DFT results

We ran EAM (force field) on the (110) surface plane of cubic FeTi in Pm-3m, cubic (4.1 Å thick film) and found that its surface energy σ is 1.8 J m⁻².
We ran r2SCAN+rVV10 on a V_O⁰ center (3-fold site) in ferroelectric orthorhombic ZrO2 (supercell size: 24 atoms) and found that its calculated largest eigenvalue gap in the neighborhood of the Fermi level is 2.883 eV and its calculated energy gap between occupied and unoccupied states is 1.140 eV. When undoped ZrO2 (phase not stated) is measured, the band gap is 5.8 eV.
When an I_Se center in rhombohedral In2TeSe in R3m, rhombohedral (site fraction 1/7) is calculated with PBE+D3(BJ), the unit-cell parameter a is 4.230 Å, the c is 25.51 Å, the average of the 3 shortest interatomic distances from the doping site is 3.043 Å and the volume change per atom is 1.890 %.
When trigonal Cd3Zn2MgO6 in P3m1, trigonal is calculated with DFT-PBE, the volume is 14 Å³ per atom.
When an In_Si center (site 1 of 3) in 6H-SiC (site fraction 1/24) is calculated with DFT (LDA) (remark: doubtful: it includes the strain energy of another functional's geometry), the substitution energy is 4.3 eV.
We ran DFT-PBE on the (11-20) surface plane of rhombohedral SnPbSeTe in R3m, rhombohedral (4.4 Å thick film) (remark: doubtful: it includes the strain energy of another functional's geometry) and found that its surface energy σ is 0.2 J m⁻².
When a V_Ta⁰ center (site 1 of 2) in monoclinic Mo2Ta2AsP3 in Cm, monoclinic (24-atom supercell, elemental reference states) is calculated with PET-OMAD-S (machine-learned potential), the defect formation enthalpy ΔHf is 2.3 eV.
When a (001)-oriented film of ZrGeO4 (≈11 Å thick, O → Se substitution at the outermost O sites) is calculated with HSE06@PBE, the calculated band gap is 1.2 eV.
When the (100) surface of Mg5ZnO6 in C2/m (6.4 Å film) is calculated with SevenNet-l3i5 (machine-learned potential), the surface energy σ is 0.9 J m⁻².
When a freestanding sheet of alpha-GeSe in Pnma, orthorhombic (3 monolayers) is calculated with rev-vdW-DF2, the electron affinity χ is 3.8 eV. In the lab, GeSe (Pnma) shows an electron affinity of 4.27 eV (ionisation energy less the band gap).
We ran revPBE+D3(BJ) on the (110) surface of chalcopyrite MgSnAs2 in I-42d (4.3 Å film) and found that its calculated lowest direct bandgap is 1.320 eV.
We ran WC on a Pt_Cu center in trigonal Al3Cu2 in P-3m1, trigonal (site fraction 1/12) and found that its average DOS within approximately ±0.4 eV of the Fermi level is 0.263 states/eV per atom.
We ran DFT-PBEsol on the (010) surface of Ga2Al3P3As2 in Cm (3.9 Å film) and found that its ionization potential (IP) is 5.7 eV.
When a H_i⁰ center in tetragonal W2B in I4/mcm, tetragonal (in the tungsten-rich limit, using a cell of 24 atoms) is calculated with MACE-MPA-0 (machine-learned potential), the defect formation enthalpy ΔHf is 0.5 eV.
We ran DFT-PBE on the (100) surface of stishovite (SiO2) in P42/mnm (19.0 Å film) and found that its ionization potential (IP) is 8.4 eV. Measurements on SiO2 (amorphous) find an ionisation energy of 9.4 eV.
We ran revPBE on a neutral Ir vacancy in TiIrO4 in Cmmm (24-atom cell, from the pure elements) (remark: doubtful: it includes the strain energy of another functional's geometry) and found that its defect formation enthalpy ΔHf is 2.8 eV.
We ran DFT-PBE on the (11-20) surface plane of rhombohedral HgCdSeTe in R3m, rhombohedral (4.6 Å thick film) and found that its nearest-neighbor distance averaged over all atoms is 2.669 Å, its slab thickness between the outermost nuclei is 3.020 Å and its closest atom–atom distance is 2.609 Å.
When the (010) surface plane of orthorhombic NiFeB in Ima2, orthorhombic (10.0 Å thick film) is calculated with DFT-PBEsol, the surface energy σ is 3.2 J m⁻².
When a Cl_Se center (next to 3 Nb) in hexagonal MoNbSe4 in P-6m2, hexagonal (site fraction 1/16) is calculated with GFN1-xTB (tight binding) (remark: doubtful: it relaxed to a cell whose proportions differ from the given one's by over 8%), the average DOS within approximately ±0.4 eV of the Fermi level is 0.472 states/eV per atom.
When a V_Hf⁰ center (site 2 of 2) in orthorhombic TiHf3O8 in C222, orthorhombic (supercell size: 36 atoms) is calculated with WC, the net spin magnetisation per cell is 4 μB and the largest local spin magnetic moment μ_spin is 0.723 μB.
When the (001) surface of wolframite-type ScTaO4 in P2/c (10.2 Å film) is calculated with DFT-PBEsol, the calculated band gap is 3.3 eV.
We ran DFT-r2SCAN on LiWO3 in R-3c and found that its formation energy is -2.3 eV per atom.
We ran r2SCAN+rVV10 on ZrSnS2Se2 in P2/m (remark: doubtful: it includes the strain energy of another functional's geometry) and found that its formation energy is -1.1 eV per atom.
When a Pb_i⁰ center in rock-salt PbSe (in the lead-rich limit, using a cell of 32 atoms) is calculated with r2SCAN+rVV10 (remark: doubtful: it includes the strain energy of another functional's geometry), the defect formation enthalpy ΔHf is 2.7 eV.